DFT results

Crystal, Space group, System, Theory, Remark, Result, experiment
Li₂AgBr₃, C2/m, -, SevenNet-0+D3(BJ) (machine-learned potential), without LO-TO splitting, maximum zone-center phonon frequency (no LO-TO splitting) 248 cm⁻¹, -
Fe₃Ni₅, Pmm2, -0.5% isotropic strain within the (001) plane, MEAM (force field), -, strain-induced change in total energy 0.517 meV atom⁻¹; half-trace of the in-plane stress tensor (compression negative) -1.460 GPa, -
CoPdB, Fmmm, -, PBEsol, -, DOS within ~0.2 eV of E_F 0.862 states/eV per atom; spin polarization around the Fermi energy -45.97 %; largest single-site spin moment (m_max) 0.955 Bohr magnetons, -
hexagonal perovskite rubidium nickel chloride, -, -0.75% isotropic strain within the (0001) plane, PBE, -, magnetic moment per atom 0.4 μB per atom, -
ordered AlP₀.₂₅As₀.₇₅, Pmm2, -, PET-MAD-S 1.6 (machine-learned potential), -, B_0 70 GPa, -
GaBP₂, P4̄m2, -, PET-OMat-S (machine-learned potential), -, volume 16 Å³/atom, -
SnWO₅, I4mm, -, PBEsol, doubtful, hole effective mass m_h* harmonically averaged over directions 1.534 m_0, -
TiTaN₂, P4/mmm, -, r2SCAN, -, enthalpy of formation -1.5 eV atom⁻¹, -
TiMoN, R3m, -, PBE, -, volume 12 Å³/atom, -
SrCaSn2O6, P4/mmm, -, PBE, doubtful, hole effective mass m_h* harmonically averaged over directions 1.039 m_0, -
NaNO2, Imm2, -, PBE, without LO-TO splitting, maximum zone-center phonon frequency (no LO-TO splitting) 1289 cm⁻¹, "highest zone-centre phonon = 1327 cm⁻¹ (powder, Raman)"
ordered Hg₀.₅Zn₀.₅O, R3m, -, SevenNet-l3i5 (machine-learned potential), without LO-TO splitting, maximum zone-center phonon frequency (no LO-TO splitting) 520 cm⁻¹, -